DFT results

At the GGA-PBE level, a neutral O interstitial in YInN2 (R-3m) (28-atom cell) shows a theoretical largest gap near E_F of 1.734 eV and a theoretical HOMO-LUMO gap of 1.734 eV.
According to HSEsol, an ultrathin sheet of SnS2 has a theoretical largest gap near E_F of 2.327 eV and a theoretical HOMO-LUMO gap of 2.327 eV.
At the PBE+D3(BJ) level, the point defect As_S in NbSeSBr2 (C2/m) (1 in 6) shows a theoretical largest gap near E_F of 0.424 eV and a theoretical HOMO-LUMO gap of 0.173 eV.
As measured, Se (P3221) has a band gap of 1.85 eV. At the mBJ level, trigonal Se (P3221) shows a theoretical largest gap near E_F of 0.807 eV and a theoretical HOMO-LUMO gap of 0.807 eV.
According to GFN1-xTB (tight binding), the point defect Sn_i× in ordered Sn0.2Si0.8C (R3m) (30-atom cell) has a theoretical largest gap near E_F of 0.591 eV and a theoretical HOMO-LUMO gap of 0.591 eV.
At the vdW-DF2 level, an ultrathin sheet of Mo3Se2S4 shows a theoretical largest gap near E_F of 1.576 eV and a theoretical HOMO-LUMO gap of 1.576 eV.
According to DFT-LDA, InAlPAs (Pm) has a theoretical largest gap near E_F of 0.916 eV and a theoretical HOMO-LUMO gap of 0.916 eV.
According to DFT-LDA, SnPtS4 (P3m1) has a theoretical largest gap near E_F of 0.605 eV and a theoretical HOMO-LUMO gap of 0.605 eV.
At the GGA-PBEsol level, a neutral Se-on-S antisite (site 1 of 3) in a sheet of Sn2S3Se (36-atom cell) shows a theoretical largest gap near E_F of 0.866 eV and a theoretical HOMO-LUMO gap of 0.866 eV.
Experimentally, CuTaO3 (R-3c) has a band gap of 2.23 eV (powder, diffuse reflectance). According to PBE0, CuTaO3 (Cmcm) has a theoretical largest gap near E_F of 3.796 eV and a theoretical HOMO-LUMO gap of 3.796 eV.
At the GGA-PBE level, the point defect N_O (next to 1 Ge and 2 Hf) in HfGeO4 (Cmmm) (6.25% N) shows a theoretical largest gap near E_F of 0.666 eV and a theoretical HOMO-LUMO gap of 0.666 eV.
According to AM05, Si substituting for As in In2Al2P3As (Pm) (1 in 4) has a theoretical largest gap near E_F of 0.723 eV and a theoretical HOMO-LUMO gap of 0.000 eV.